Simulation summary

Formula	Space group	System	Functional	Remark	Result	observed
C2 Si1 Ta1	P3m1, No. 156	-	rSCAN	doubtful: it includes the strain energy of another functional's geometry	ΔEf -0.10 eV/atom	-
As2 Pd2 Sr1	I4/mmm, No. 139	-	PET-OMat-S (machine-learned potential)	-	V/N 20.4 Å³ per atom	-
Hf3Zr4N7	C2/m	+1% biaxial strain in the (100) plane	GGA-PBE	-	electronic density of states near the Fermi level (within about 0.4 eV) 0.330 states/eV per atom; E_strain 3.224 meV/atom; mean in-plane stress σ∥ (positive = tensile) 4.437 GPa	-
Al4 As3 P1	R3m, No. 160	-1.5% isotropic strain within the (0001) plane	GFN1-xTB (tight binding)	-	V/N 21.1 Å³ per atom	-
Cu1 Pr2 S4	I4/mmm, No. 139	external pressure of 3 GPa	GGA-PBEsol	-	total magnetic moment per atom 0.54 μB per atom	-
Y2Ga2AlInN6	P1	+1.6% biaxial strain in the (001) plane	PET-MAD-S 1.6+D3(BJ) (machine-learned potential)	-	E_strain 6.017 meV/atom; mean in-plane stress σ∥ (positive = tensile) 4.324 GPa	-
In3Ga2P5	I-4m2	+1.2% uniaxial strain along [100]	LDA	-	calculated energy gap 0.90 eV	-
alpha-Si3N4	P31c, No. 159	-2.4% isotropic strain within the (0001) plane	GFN1-xTB (tight binding)	-	V/N 11.1 Å³ per atom	unstrained Si3N4 (P31c): volume 10.49 Å³/atom (diffraction)
PbSnP2	R3m	+1.5% biaxial strain in the (0001) plane	LDA	-	V/N 30.4 Å³ per atom	-
Cd1 Cs4 F12 Ni3	R-3m, No. 166	+2.4% isotropic strain within the (0001) plane	r²SCAN	-	V/N 17.2 Å³ per atom	unstrained Cd1 Cs4 F12 Ni3 (R-3m): volume 16.70 Å³/atom (diffraction)
Bi2 Fe1 O6 Sc1	R3, No. 146	[11-20], [0001] shear strain component = +4.5%	LDA+U	not the ground state	highest spin moment of any atom 4.071 μ_B	-
C5 Si3	P-43m, No. 215	-2.25% isotropic strain within the (001) plane	GGA-PBE	-	E_strain 15.79 meV/atom; mean in-plane stress σ∥ (positive = tensile) -12.44 GPa	-
Cl1 H1 O1 Zr1	Pmm2, No. 25	-	GGA-PBE	-	V/N 14.3 Å³ per atom	-
CdI2-type SnSe2	-	-	HSE06@PBE	-	calculated minimum direct energy gap 1.461 eV	smallest direct gap 1.62 eV (optical measurement)
SrCrNiO4	Pmmn	-	PBE+U	-	total magnetic moment per atom 0.57 μB per atom	-
Al2 As1 Sb1	R3m, No. 160	-	r²SCAN	-	frequency of the lowest Γ-point optical mode (negative values denote imaginary frequencies) 61.99 cm^-1	-
Al1 As1 In1 Sb1	Pmm2, No. 25	+1.5% isotropic strain within the (100) plane	SevenNet-0+D3(BJ) (machine-learned potential)	-	V/N 29.0 Å³ per atom	-
ZrNbN2	I41/amd	+3% biaxial strain in the (001) plane	LDA	-	total DOS at the Fermi energy 0.459 states/eV per atom; mean in-plane stress σ∥ (positive = tensile) 18.70 GPa	-
B7 Ga1 P8	Pmm2, No. 25	-	r²SCAN+D3(BJ)	-	directionally averaged hole effective mass (harmonic mean) 0.331 m_0	-
YSeH	P-6m2	+2.4% uniaxial strain along [11-20]	GGA-PBEsol	-	frequency of the lowest Γ-point optical mode (negative values denote imaginary frequencies) 185.2 cm^-1	-
In1 N5 Sc4	R-3m, No. 166	-	PET-MAD-S 1.6 (machine-learned potential)	-	incompressibility 197 GPa	-
NiCuSnBi	P3m1	-	PET-OMat-S (machine-learned potential)	-	stiffness matrix element C44 42.58 GPa; polycrystalline Poisson's ratio ν (Hill average) 0.315; polycrystalline P-wave velocity 3.682 km/s; transverse sound velocity vt of the polycrystalline aggregate 1.913 km/s; elastic Debye temperature θD 236.9 K	-
Co3NiSi8	C2/m	+1% uniaxial strain along [100]	GFN1-xTB (tight binding)	-	E_strain 0.569 meV/atom; applied uniaxial stress (σ > 0 for tension) 1.287 GPa	-
Cu2 Ga1 In1 Se4	I-4, No. 82	+0.75% isotropic strain within the (110) plane	GGA-PBE	-	c-axis lattice parameter 11.66 Å; volumetric mass density 5.355 g cm⁻³; average nearest-neighbor distance 2.478 Å; shortest Se–neighbor distance in the first coordination shell 2.445 Å; distance from Se to its farthest first-shell neighbor 2.651 Å; strain component in the direction normal to (110) -0.597 %	-
Mo1 N6 Ti5	C2/m, No. 12	-2.4% axial strain in the [001] direction	GGA-PBEsol	-	V/N 9.3 Å³ per atom	-
low cristobalite (SiO2)	-	-	GGA-PBEsol	-	calculated minimum direct energy gap 5.551 eV	SiO2 (P42/mnm): optical gap 8.75 eV (single crystal, 290 K, optical absorption threshold)
spinel V3O4	-	same cell size and shape as Fe3O4	GGA-PBE	-	spin polarisation in the vicinity of the Fermi level 28.23 %; highest spin moment of any atom 1.442 μ_B	-
Al2 Nb1 Ni4 Ti1	P4/mmm, No. 123	same cell size and shape as TiNbRu4Al2	revTPSS	-	electronic density of states near the Fermi level (within about 0.2 eV) 0.894 states/eV per atom	-
Ca2 Cu1 Ge1	Amm2, No. 38	-	PET-OMat-S (machine-learned potential)	-	V/N 25.0 Å³ per atom	-
PtSSe	P-3m1	P-3m1 order with 12% unlike pairs	PBE+D3(BJ)	-	V/N 18.5 Å³ per atom	-
rock-salt InSb	Fm-3m	-	r²SCAN	-	electronic density of states near the Fermi level (within about 0.2 eV) 0.608 states/eV per atom; mean carrier speed at the Fermi energy 9.790 10⁵ m/s	-
Mn6 Se5 Te1	R32, No. 155	-	GGA-PBEsol	-	highest spin moment of any atom 4.436 μ_B	-